* Fe₆SiGe₂ [No. 189]: HSE12 (remark: doubtful: it relaxed to a cell whose proportions differ from the given one's by over 8%) cell volume per atom 13 A^3/atom
* ordered Si₀.₅Ge₀.₅ [No. 156], under biaxial strain of +4.5% in the (0001) plane, other dimensions fixed: PET-MAD-S 1.6 (machine-learned potential) (remark: without LO-TO splitting) highest optical phonon frequency at Γ 392 1/cm [experimental value: Si0.5Ge0.5 (diamond-type random alloy, Fd-3m): highest zone-centre phonon 490 cm⁻¹ (film, 300 K, Raman scattering)]
* NbGa [Cmcm], -0.5% biaxial strain in the (010) plane: HSEsol average v_F 4.956 10⁵ m/s, ΔE vs. the undeformed cell 0.863 meV/atom, mean in-plane stress (negative in compression) -1.792 GPa
* NaInTe2 [I-42d]: DFT (PBEsol) (remark: doubtful) mean electronic dielectric constant ε_∞ 6.413, zero-frequency electronic refractive index (directional average) 2.532
* MgLuPdAg [No. 216]: DFT (r2SCAN) EPC constant λ 0.468, electron mean free path λ (300 K) 7.196 nm
* Rb₄RuO₄ [No. 12]: DFT (PBEsol) maximum local spin moment 1.028 μ_B
* HfPdAgAl [F-43m], at 10 GPa: GAM D(E) averaged from about 0.2 eV below to about 0.2 eV above E_F 0.345 states/eV per atom, average v_F 4.802 10⁵ m/s
* Cd4As5P3 [P2]: r2SCANh calculated energy band gap 1.3 eV
* Ni₇Au [No. 225]: MACE-MPA-0 (machine-learned potential) (remark: without LO-TO splitting) highest optical phonon frequency at Γ 278 1/cm
* ordered Sr₁.₅Ca₀.₅Bi₃ [No. 5]: MACE-MPA-0 (machine-learned potential) isotropic shear modulus μ (Hill approximation) 14.89 GPa, E_VRH 39.25 GPa, maximum zone-centre vibrational frequency of the computational cell 128.8 1/cm, mixing enthalpy with respect to Immm Ca₂Bi₃ and Immm Sr₂Bi₃ 2.308 meV/atom, Poisson's ratio (Voigt–Reuss–Hill average) 0.318, longitudinal sound velocity v_l (polycrystalline) 2.789 km s⁻¹
* Ba₂GeSe₄ [No. 40], (001) biaxial strain, ε = -2.4%: DFT (r2SCAN) static dielectric constant 11
* ordered La₃As₁.₅P₀.₅ [No. 8]: hybrid DFT (HSE06) E_form -1.4 eV atom⁻¹